Simulation summary

According to r²SCAN, HfTiGe2Si2 (C2) has an electronic density of states near the Fermi level (within about 0.4 eV) of 0.321 states/eV per atom.

At the PBEsol level, a (11-20)-oriented surface of hexagonal close-packed Y (5.4 Å thick) shows an E_surf of 1.1 J/m².

According to PBEsol, a sheet of Ga8Se5Te2S has a VBM depth below vacuum of 5.7 eV.

At the PBE level, a thin film exposing the (100) face of Pd2Ni3 (~7 Å thick ({211} of the parent cubic lattice), outermost Pd replaced by Au) shows an electronic density of states near the Fermi level (within about 0.2 eV) of 1.627 states/eV per atom, a spin polarization around the Fermi energy of -80.13 % and a max. atomic spin moment m_s of 0.769 μ_B.

According to optB88-vdW, a (110)-oriented surface of TaNbC2 (P4/mmm) (4.5 Å thick) has an electronic density of states near the Fermi level (within about 0.2 eV) of 0.415 states/eV per atom.

According to PBE0@PBE, a (110)-oriented surface of 3C-SiC (6.2 Å thick hydrogen-passivated film) has a CBM depth below vacuum of 2.0 eV.

At the PET-OMAD-S (machine-learned potential) level, Zr3CN2 (P-3m1) shows a mean atomic volume of 12 A^3/atom.

According to PW91, Zn incorporated on the Si sublattice in cubic V3Si (x_Zn = 12.5%) (remark: doubtful) has an electronic density of states near the Fermi level (within about 0.4 eV) of 1.221 states/eV per atom.

At the r²SCAN level, the (111) surface of diamond-cubic Ge (Fd-3m) (13.1 Å film, hydrogen-capped) shows a VBM depth below vacuum of 4.6 eV.

At the PBE level, CdCuSeSO8 (Cm) (remark: doubtful: the cell and its end members may not have kept one structure) shows a mixing enthalpy with respect to Amm2 Cd2SeSO8 and Amm2 Cu2SeSO8 of 5.581 meV atom⁻¹.

At the r²SCAN level, BaPbHf2O6 (P4/mmm) shows a mean atomic volume of 14 A^3/atom.

At the r2SCAN+rVV10 level, BaHfSbBi (R3m) shows an electronic density of states near the Fermi level (within about 0.4 eV) of 0.225 states/eV per atom.

According to r²SCAN, a (010)-oriented surface of AuCu3Sn4 (C2/m) (10.7 Å thick) has an electronic density of states near the Fermi level (within about 0.2 eV) of 0.322 states/eV per atom.

At the PBE level, a (010)-oriented surface of RhWO2S2 (Cmmm) (8.0 Å thick) (remark: doubtful: it includes the strain energy of another functional's geometry) shows an E_surf of 0.5 J/m².

At the revPBE level, a (10-10)-oriented surface of wurtzite GaSb (11.4 Å thick) (remark: doubtful: it includes the strain energy of another functional's geometry) shows an E_surf of 0.3 J/m².

According to PBE0, KSbO3 (R-3) has a calculated E_g^dir of 5.585 eV.

According to optB88-vdW, LaIrCd (P-62m) (remark: doubtful: it includes the strain energy of another functional's geometry) has a formation energy from the elements of -0.6 eV per atom.

At the PBE level, the (110) surface of ScInN2 (P4/mmm) (9.2 Å film) shows a CBM depth below vacuum of 3.8 eV.

According to PBE, a neutral Si vacancy defect (site 4 of 6) in Si6Ge5Sn (P3m1) (36 atoms per supercell, pure elements as reference) (remark: doubtful) has a ΔE_f of 2.6 eV.

According to PET-OMAD-S (machine-learned potential), a (10-10)-oriented surface of w-BN (P63mc) (6.6 Å thick) has an E_surf of 0.3 J/m².

At the r²SCAN level, the (010) surface of Zr2CSi (Pmc21) (5.0 Å film) shows an electron work function of 4.1 eV.

At the PBE level, a neutral N vacancy defect in rock-salt ScN (Sc-rich limit, 32-atom supercell) shows a ΔE_f of -0.5 eV.

According to r2SCAN+rVV10, a (001)-oriented surface of stishovite (SiO2) (9.4 Å thick) (remark: doubtful: it includes the strain energy of another functional's geometry) has an E_surf of 3.2 J/m². Measurements on SiO2 (phase not stated) find a mean surface energy of 0.287 J/m² (surface free energy in vacuo).

According to PBEsol, InGaSc3AlN6 (Cm) has a CBM effective mass of 0.30 m₀.

According to HSE06@PBE, Li4Cd2SiGeO8 (C2) has a calculated band gap E_g of 4.2 eV.

At the PBE level, rutile MgF2 shows a mean atomic volume of 11 A^3/atom. In experiments on it, the volume is 10.88 Å³/atom (diffraction).

At the PBE level, permingeatite (Cu3SbSe4) shows a unit-cell parameter a of 5.729 Å, a lattice parameter c of 11.40 Å, a density of 5.573 g/cm^3, a mean nearest-neighbor separation of 2.451 Å and a minimum nearest-neighbour distance of 2.421 Å. Experiment gives it a = 5.654, c = 11.256 Å (tetragonal) and a density of 6 g/cm³ (298 K, pycnometric).

According to PBE, a (10-10)-oriented surface of V2AlC MAX phase (5.0 Å thick) has an E_surf of 2.8 J/m².

According to PBEsol, ZnCdRh4O8 (F-43m) has a CBM effective mass of 0.91 m₀.

At the PET-OMat-S (machine-learned potential) level, Fe2Ni2Tl2Te3S (C2) (remark: not the ground state) shows a formation energy from the elements of -0.2 eV per atom.

At the PET-MAD-S 1.6 (machine-learned potential) level, PbZnS2 (R3m) shows a single-crystal elastic constant C44 of 12.52 GPa, a VRH Poisson's ratio of 0.308, a v_L (polycrystal) of 3.466 km/s, a transverse sound velocity v_t of the polycrystalline aggregate of 1.826 km/s and a Debye temperature from elastic wave velocities of 209.9 K.

At the PBE level, a (0001)-oriented surface of corundum-type In2O3 (R-3c) (7.4 Å thick) shows a VBM depth below vacuum of 6.5 eV. In experiments on In2O3 (Ia-3), the ionisation energy is 8.15 eV.